{"formula": "GaVTe4", "sg": "P2/m", "case": "neutral Ga-on-Te antisite (next to 1 Ga and 2 V), 24-atom cell, from the pure elements", "xc": "SevenNet-l3i5 (machine-learned potential)", "remark": "doubtful: it includes the strain energy of another functional's geometry", "energy of formation [eV]": 0.49}
{"formula": "CsRbSnI6", "sg": "F-43m, #216", "xc": "PBEsol0", "remark": "doubtful: it includes the strain energy of another functional's geometry", "ΔH_mix relative to Cs2SnI6 (Fm-3m) and Rb2SnI6 (Fm-3m) [meV/atom]": 0.171}
{"formula": "Zn3CdCl6Br2", "sg": "P3m1", "xc": "PBE+D3", "remark": "doubtful: it includes the strain energy of another functional's geometry", "ΔH_mix relative to Cd2Cl3Br (P3m1) and Zn2Cl3Br (P3m1) [meV/atom]": 12.44}
{"formula": "BN", "sg": "F-43m", "xc": "HSE03", "calculated minimum direct band gap [eV]": 10.26, "experiment": "BN (hexagonal (h-BN), P63/mmc): smallest direct gap 6.4 eV (film, 300 K, photocurrent spectroscopy)"}
{"formula": "CuSe", "sg": "P4/nmm, #129", "case": "point defect V_{Se}^{0}, Se-rich environment, 32 atoms per supercell", "xc": "PET-OMat-S (machine-learned potential)", "remark": "doubtful: it includes the strain energy of another functional's geometry", "energy of formation [eV]": 1.01}
{"formula": "CoNiAl2", "sg": "Pmc2_1, #26", "case": "(010) face, 9.8 Å slab", "xc": "revPBE", "DOS within ~0.2 eV of EF [states/eV per atom]": 0.534}
{"formula": "Ge3Si3N8", "sg": "R3", "case": "neutral N interstitial, 28-atom cell", "xc": "LDA", "cell spin magnetic moment [μ_B]": 1, "highest spin magnetic moment among all atomic sites [μ_B]": 0.362}
{"formula": "1T-HfS2", "sg": "P-3m1, #164", "xc": "optB88-vdW", "calculated minimum direct band gap [eV]": 1.811}
{"formula": "Sn2SiGe3", "sg": "P3m1, #156", "case": "point defect Ga_{Sn} (site 2 of 2), 1 in every 8 substituted", "xc": "PBE", "lattice constant a [angstrom]": 4.204, "c-axis lattice parameter [angstrom]": 10.42, "average bond length at the dopant site (4 nearest neighbors) [angstrom]": 2.528, "change in average atomic volume [%]": -2.152}
{"formula": "AgBiAsI", "sg": "R3m, #160", "xc": "HSE06", "calculated width of the largest electronic gap close to EF [eV]": 0.517, "calculated highest occupied to lowest unoccupied eigenvalue gap [eV]": 0.517}
{"formula": "InGaAlAs3", "sg": "Pm, #6", "case": "point defect Zn_{Al} (site 1 of 2), 1 in every 4 substituted", "xc": "AM05", "remark": "doubtful: it includes the strain energy of another functional's geometry", "substitution energy E_sub [eV]": 0.90}
{"formula": "Ag", "sg": "R-3m, #166", "case": "(0001) face, 7.3 Å slab", "xc": "r2SCAN", "remark": "doubtful", "DOS within ~0.2 eV of EF [states/eV per atom]": 0.288}
{"formula": "Ag2Cu2Al", "sg": "R3m, #160", "case": "(11-20) face, 7.0 Å slab", "xc": "PBEsol", "remark": "doubtful", "DOS within ~0.2 eV of EF [states/eV per atom]": 0.246}
{"formula": "TaS2", "case": "point defect Bi_{Ta} in a sheet, 1 in every 12 substituted", "xc": "PBEsol", "E_vac − EF [eV]": 5.22}
{"formula": "PdAgCuIn", "sg": "P3m1, #156", "case": "(11-20) face, 4.6 Å slab", "xc": "PBE", "calculated VBM–CBM gap [eV]": 0.00}
{"formula": "MnP-type WP", "sg": "Pnma", "case": "(100) surface, 8.5 Å film", "xc": "vdW-DF-C09", "remark": "doubtful: it includes the strain energy of another functional's geometry", "surface energy γ [J/m2]": 2.78}